Calculations on niobium(IV) telluride in P6₃/mmc (biaxial ε∥ = +2%, (0001) plane) with r2SCAN+D3(BJ) yield a volume per atom of 27.1 Å3/atom. Experiment gives unstrained NbTe2 (C2/m) a volume of 26.20 Å³/atom (diffraction). Calculations on Ru₇Ir in P4/mmm with SevenNet-0 (machine-learned potential) (remark: doubtful: it relaxed to a cell whose proportions differ from the given one's by over 8%) yield a volume per atom of 13.9 Å3/atom. With rev-vdW-DF2, we obtain for AlSF in P-1 a K0 of 31 GPa. Calculations on TiSnPtTe₆ in Cm (biaxial ε∥ = -3.6%, (010) plane) with rev-vdW-DF2 yield a DOS within ~0.2 eV of EF of 0.387 states/eV per atom and a mean in-plane stress σ∥ (positive = tensile) of -2.669 GPa. With AM05, we obtain for CoCu in Pm-3m a net magnetization of 0.73 μB/atom. With r²SCAN, we obtain for InSbTe₂ in P4/mmm a unit-cell parameter a of 4.441 Å, a c lattice constant of 6.265 Å, a ρ of 6.608 g/cm^3 and an average distance from each atom to its closest neighbor of 3.132 Å. Calculations on Li₇Mn₅O₁₂ in P2/m (biaxial ε∥ = -3%, (100) plane) with HSE yield a largest local spin magnetic moment μ_spin of 2.249 μ_B. With SevenNet-0 (machine-learned potential), we obtain for CoNi₅ in P-62m a lowest optical-branch frequency at the BZ center (negative for an imaginary mode) of 139.2 cm⁻¹. With PET-OMAD-S (machine-learned potential), we obtain for In₅BP₄Sb₂ in Pm a modulus of rigidity (Hill average) of 28.73 GPa, a VRH-averaged elastic modulus E of 74.64 GPa, a Poisson's ratio (Voigt–Reuss–Hill average) of 0.299, a Vickers hardness predicted by an empirical model of 4.339 GPa, a longitudinal sound speed in the polycrystalline material of 4.382 km/s and a shear sound speed (polycrystalline) of 2.347 km/s. Calculations on Ag₈Pb in I4/mmm with PET-OMat-S (machine-learned potential) yield a modulus of rigidity (Hill average) of 16.78 GPa, a VRH-averaged elastic modulus E of 46.84 GPa, an elastic tensor component C11 of 99.16 GPa, an elastic tensor component C12 of 52.36 GPa, an elastic tensor component C13 of 70.82 GPa and an elastic tensor component C33 of 90.05 GPa. With PET-OMat-S (machine-learned potential), we obtain for CsNaInBi in R3m a volume per atom of 44.0 Å3/atom. Calculations on C₁₆H₃₀Si₂ in P-1 (at a pressure of 1.5 GPa) with sX-LDA yield a theoretical band gap of 4.27 eV. Calculations on SrMnO3 in R-3c (spins alternating (0001) planes) with HSE yield a volume per atom of 10.8 Å3/atom. Experiment gives SrMnO3 (P63/mmc) a volume of 11.64 Å³/atom (diffraction). Calculations on SrB₂S₄ in I4/m with PET-MAD-S 1.6 (machine-learned potential) yield a lowest optical-branch frequency at the BZ center (negative for an imaginary mode) of -80.18 cm⁻¹. With MACE-MPA-0 (machine-learned potential), we obtain for LaAu₂ZnSb in P4/nmm a volume per atom of 23.2 Å3/atom. With PET-OMat-S (machine-learned potential), we obtain for LiYbCu₂P₂ in P-3m1 an elastic tensor component C44 of 44.16 GPa, a Poisson's ratio (Voigt–Reuss–Hill average) of 0.221, a longitudinal sound speed in the polycrystalline material of 4.588 km/s, a shear sound speed (polycrystalline) of 2.745 km/s and a Debye temperature (elastic) of 368.8 K. With GGA-PBEsol, we obtain for Au₂Al₂SeTe₃ in C2 a heat of formation of -0.28 eV atom⁻¹. Calculations on V₂Co₄PtGeSi₄ in I4mm with r²SCAN yield a volume per atom of 11.7 Å3/atom. Calculations on Mg₄HgO₅ in I4/m with GGA-PBEsol yield a strong-absorption onset (α = 10 μm⁻¹) of 2.746 eV, an optical reflectivity at a wavelength of 589 nm of 18.78 %, a n at 589 nm of 2.521, a k (589 nm) of 0.129, a n at 193 nm of 2.112 and a k (193 nm) of 0.816. With r²SCAN, we obtain for AgAu₂InBi₂ in P-4m2 (same cell size and shape as AgAu₂InSb₂) a DOS within ~0.2 eV of EF of 0.336 states/eV per atom. With GGA-PBEsol, we obtain for Cs3PSeS2 in Cc a volume per atom of 34.1 Å3/atom. Calculations on Mg₄Pd₃Au in R-3m with PET-MAD-S 1.6 (machine-learned potential) yield an elastic tensor component C44 of 23.60 GPa, a Poisson's ratio (Voigt–Reuss–Hill average) of 0.372, a longitudinal sound speed in the polycrystalline material of 3.948 km/s, a shear sound speed (polycrystalline) of 1.781 km/s and a Debye temperature (elastic) of 236.7 K. With HSE06+D3, we obtain for arsenic(V) chloride in C2/m (at a pressure of 0.5 GPa) a theoretical Eg^dir of 2.336 eV. Calculations on Li₂CaAg₂As₂ in R-3m ([0001] axis strained by +1.5%, remaining dimensions unchanged) with LAK yield a DOS within ~0.2 eV of EF of 0.053 states/eV per atom. With DFT-LDA, we obtain for Ba₂Al₂O₅ in Immm an electron band mass of 0.49 m_0. With r²SCAN, we obtain for UCo₂In in Fm-3m (remark: doubtful) a DOS within ~0.2 eV of EF of 1.155 states/eV per atom, a mean carrier speed at the Fermi energy of 1.777 10⁵ m/s, a spin polarisation of the electronic states near the Fermi level of -23.33 % and a largest local spin magnetic moment μ_spin of 1.470 μ_B. Calculations on Fe₇Mn in Cmmm with GGA-PBEsol yield a ρ of 8.575 g/cm^3, an average distance from each atom to its closest neighbor of 2.406 Å, a unit-cell parameter a of 2.778 Å, a length of lattice vector b of 3.930 Å, a c lattice constant of 15.82 Å and an avg. NN distance at the Mn site (8 neighbors) of 2.407 Å. With GGA-PBEsol, we obtain for wurtzite gallium monoarsenide (biaxial ε∥ = -3%, (11-20) plane) a hole effective mass (harmonic mean over directions) of 0.128 m_0, a strain energy of 20.14 meV per atom and a mean in-plane stress σ∥ (positive = tensile) of -4.671 GPa. As measured, unstrained GaAs (F-43m) has a hole mass of 0.45 m_e (300 K). Calculations on ZrPt4Se8Te2 in P3m1 with r2SCAN+D3(BJ) yield a K0 of 44 GPa. With HSE, we obtain for CsRbK₂Sr₄Bi₄ in I4mm (biaxial ε∥ = -1.6%, (001) plane) a strong-absorption onset (α = 10 μm⁻¹) of 2.141 eV, an optical reflectivity at a wavelength of 589 nm of 28.56 %, a n at 589 nm of 3.231, a k (589 nm) of 0.438, a n at 193 nm of 1.099 and a k (193 nm) of 1.069. Calculations on Co₂TaSi₂ in I4/mmm with r²SCAN yield a heat of formation of -0.44 eV atom⁻¹. With HSE06+D3, we obtain for C₅H₄O₃ in P2₁/c a theoretical band gap of 4.72 eV.